tetragonal NiIrCu6 in P4/mmm, +2% biaxial strain in the (001) plane / r2SCAN / D(E) averaged from about 0.2 eV below to about 0.2 eV above EF: 0.619 states/eV per atom / strain energy Es: 1.511 meV atom⁻¹ / average in-plane normal stress (+ tensile, − compressive): 0.655 GPa
cubic MgZr3C in Pm-3m / HSE06 / D(E) averaged from about 0.2 eV below to about 0.2 eV above EF: 0.372 states/eV per atom
rhombohedral Mn5Al2 in R-3m / r2SCAN / D(E) averaged from about 0.2 eV below to about 0.2 eV above EF: 0.829 states/eV per atom / spin polarization P close to the Fermi level: 60.43 % / largest on-site spin moment: 2.777 Bohr magnetons
orthorhombic MgPd3 in Pmmn, at 12 GPa / r2SCAN / D(E) averaged from about 0.2 eV below to about 0.2 eV above EF: 0.637 states/eV per atom
Sr2CoWO6 in Fm-3m, +0.8% biaxial strain in the (001) plane / PBEsol / D(E) averaged from about 0.2 eV below to about 0.2 eV above EF: 0.431 states/eV per atom / spin polarization P close to the Fermi level: -96.99 % / largest on-site spin moment: 2.592 Bohr magnetons / strain energy Es: 1.058 meV atom⁻¹ / average in-plane normal stress (+ tensile, − compressive): 1.926 GPa [observed: unstrained Sr2CoWO6 (P21/c): ordered moment = 2.35 μB (powder, for Co, 4 K, neutron diffraction)]
trigonal FeCoGa in P3m1, on the lattice of FeCoAl / r2SCAN / D(E) averaged from about 0.2 eV below to about 0.2 eV above EF: 0.654 states/eV per atom / spin polarization P close to the Fermi level: -43.34 % / largest on-site spin moment: 2.741 Bohr magnetons
CuInGaTe4 in P222 / TASK / D(E) averaged from about 0.2 eV below to about 0.2 eV above EF: 0.557 states/eV per atom
tetragonal Ta6Mo in I4/mmm, at 6 GPa / r2SCAN / D(E) averaged from about 0.2 eV below to about 0.2 eV above EF: 1.103 states/eV per atom
tetragonal ordered Au2Te0.5Se2.5 in I4/m / HSE06 / D(E) averaged from about 0.2 eV below to about 0.2 eV above EF: 0.350 states/eV per atom
monoclinic Ti5Zn2 in C2/m / r2SCAN / D(E) averaged from about 0.2 eV below to about 0.2 eV above EF: 1.146 states/eV per atom
D022 NbPd3 in I4/mmm, +2.4% biaxial strain in the (001) plane, other dimensions held / r2SCAN / D(E) averaged from about 0.2 eV below to about 0.2 eV above EF: 0.490 states/eV per atom / average electron speed at the Fermi level: 4.463 10⁵ m/s / strain energy Es: 24.45 meV atom⁻¹ / average in-plane normal stress (+ tensile, − compressive): 10.14 GPa
orthorhombic La3Pd2Ge2 in Immm / r2SCAN / D(E) averaged from about 0.2 eV below to about 0.2 eV above EF: 0.749 states/eV per atom
trigonal LaLiCu2Ni2 in P-3m1, +1% biaxial strain in the (10-10) plane / N12 / D(E) averaged from about 0.2 eV below to about 0.2 eV above EF: 0.493 states/eV per atom / strain energy Es: 0.898 meV atom⁻¹ / average in-plane normal stress (+ tensile, − compressive): 0.959 GPa
TaMoCo3Cu in R3m / LDA (remark: doubtful: the result may owe much to the strain of another method's geometry) / D(E) averaged from about 0.2 eV below to about 0.2 eV above EF: 1.777 states/eV per atom / spin polarization P close to the Fermi level: -19.12 % / largest on-site spin moment: 0.532 Bohr magnetons
orthorhombic WRu6 in Immm / mBEEF / D(E) averaged from about 0.2 eV below to about 0.2 eV above EF: 0.953 states/eV per atom
orthorhombic Nb5Ag in Cmmm / TPSS / D(E) averaged from about 0.2 eV below to about 0.2 eV above EF: 0.953 states/eV per atom
rhombohedral MgLa2MoO6 in R-3 / mBEEF / D(E) averaged from about 0.2 eV below to about 0.2 eV above EF: 0.463 states/eV per atom / spin polarization P close to the Fermi level: 100 % / largest on-site spin moment: 1.641 Bohr magnetons
trigonal SrMgAg2In2 in P-3m1, +1% biaxial strain in the (0001) plane, other dimensions held / TM / D(E) averaged from about 0.2 eV below to about 0.2 eV above EF: 0.436 states/eV per atom / average in-plane normal stress (+ tensile, − compressive): 1.452 GPa
orthorhombic AgF2 in Cmce, +1.5% biaxial strain in the (010) plane / optB88-vdW / D(E) averaged from about 0.2 eV below to about 0.2 eV above EF: 0.552 states/eV per atom
tetragonal HfCu2 in I4/mmm, on the lattice of HfAu2 / r2SCAN / D(E) averaged from about 0.2 eV below to about 0.2 eV above EF: 0.578 states/eV per atom / average electron speed at the Fermi level: 2.698 10⁵ m/s
Hf5Mn4Cu in P4/mmm, +1.2% uniaxial strain along [110] / SOGGA / D(E) averaged from about 0.2 eV below to about 0.2 eV above EF: 1.067 states/eV per atom / spin polarization P close to the Fermi level: -38.06 % / largest on-site spin moment: 0.928 Bohr magnetons
monoclinic ScTaCoSi2 in C2/m, at 4 GPa / PBEsol / D(E) averaged from about 0.2 eV below to about 0.2 eV above EF: 0.670 states/eV per atom
tetragonal Sc3Ru2Ga in P4/mmm, +2% biaxial strain in the (001) plane, other dimensions held / LDA / D(E) averaged from about 0.2 eV below to about 0.2 eV above EF: 0.516 states/eV per atom
tetragonal CoNi5Si3 in I-4m2 / r2SCAN / D(E) averaged from about 0.2 eV below to about 0.2 eV above EF: 0.399 states/eV per atom / modulus of rigidity (Hill average): 69.33 GPa / Hill-averaged Young's modulus: 185.4 GPa / stiffness matrix element C11: 295.6 GPa / stiffness matrix element C12: 136.4 GPa / stiffness matrix element C13: 137.4 GPa